LiSrBS3 (space group Pnma); an optimally tuned hybrid (PBE-based, with a spin-orbit correction); calculated excess of the least direct gap over the band gap, by the optimally tuned hybrid 0.05 eV
GaCrO₃ (space group C2/c, #15); r2SCAN+U; shear modulus 81 GPa; Young's modulus 213 GPa
Ni7PdSi8 (space group P-1), (20-1) surface, no spin; DFT (PBEsol); work function 4.70 eV
Bi₃AlO₆ (space group Cmc2₁, #36); r2SCAN meta-GGA; net moment 0.00 μB/atom
SrPt₄P₆ (space group C2/c, #15); HSE06 hybrid DFT; calculated band gap 0.79 eV
KMgBi (space group P4/nmm, #129); HSE06 hybrid DFT; calculated band gap 1.05 eV; vs observed: band gap 0.02 eV (single crystal, 5.2 K, scanning tunnelling spectroscopy)
ErTa7O19 (space group P-6c2); r2SCAN meta-GGA; energy of formation -3.20 eV/atom
Tm7Ta8AuC16 (space group P-1); r2SCAN meta-GGA; shear modulus 138 GPa; Young's modulus 337 GPa
scheelite-type SrMoO₄ (space group I4₁/a, #88), gap: G0W0; the Bethe-Salpeter equation (on r2SCAN's bands); binding energy of the lowest singlet exciton by the Bethe-Salpeter equation 1.912 eV; height of the first bright exciton above the lowest singlet 387 meV; separation of the lowest singlet from the first that isn't dark 193 meV; total oscillator strength of the first bright exciton 0.32 per nm³; best-polarised oscillator strength of the first bright exciton 1.0 per nm³; height of the lowest singlet exciton above the lowest triplet 278.2 meV
(101̄0)-oriented Ta₃AsTe₃ surface (space group P6₃/m, #176); DFT (PBEsol); work function 4.70 eV
Zr₄FeCo (space group I422, #97); r2SCAN meta-GGA; largest atomic moment 1.49 μB; magnetisation 0.00 T; size of the spin polarisation at Fermi level 0.00 %
La₃BiTe₂ (space group Cmmm, #65); r2SCAN meta-GGA; density 6.94 g/cm³; energy above competing phases -1 meV/atom; cohesive energy 4.78 eV/atom; states at Fermi level 0.53 per eV per atom